Calculated properties

Crystal, Symmetry, Theory, Remark, Theoretical band gap [eV], measured
Sc2Ti2N3, C2/m, r2SCAN meta-GGA, -, 0.00, -
BaMg₃Ga₂, C2/m, r2SCAN meta-GGA, -, 0.00, -
Ba₁₅TiP₄₈, P1, r2SCAN+rVV10, -, 0.97, -
Ca₁₆Ge₁₅SbO₄₈, P1̄, r2SCANh, -, 0.00, -
cubic perovskite CaTiO₃, -, HSE06 hybrid DFT, -, 3.41, "CaTiO3 (Pnma): band gap = 3.2 eV (powder, 295 K, UV-vis absorption)"
Ag16Al7B8AsO32, I-4, HSE06 hybrid DFT, -, 0.00, -
wurtzite-stannite Cu₂CdGeS₄, Pmn2₁, HSE06+D3, -, 1.87, band gap = 2.05 eV (orthorhombic)
Nd₄TiSn₃O₁₄, R3̄m, HSE06 hybrid DFT, 4f levels left out, 4.48, -
triclinic Ag₂Mo₂O₇, -, HSE06 hybrid DFT, -, 3.07, band gap = 2.63 eV (diffuse reflectance)
GdIrCu, Pnma, r2SCAN meta-GGA, -, 0.00, -
Y₂MgGa₂, P4/mbm, r2SCAN meta-GGA, -, 0.00, -
Ca₁₇MgGa₁₈Se₁₈S₂₇, P3m1, vdW-DF-cx, -, 0.83, -
MgZn2BeO4, I-42m, HSE06 hybrid DFT, -, 3.97, -
Ti₁₂Sn₃O₃₀(NO₂), C2, r2SCANh, -, 2.51, -
Zr₃WN₆, Cmc2₁, HSE06 hybrid DFT, -, 2.60, -
Y₅ScN₆, C2/m, DD-r2SCANH with spin-orbit coupling, -, 1.08, -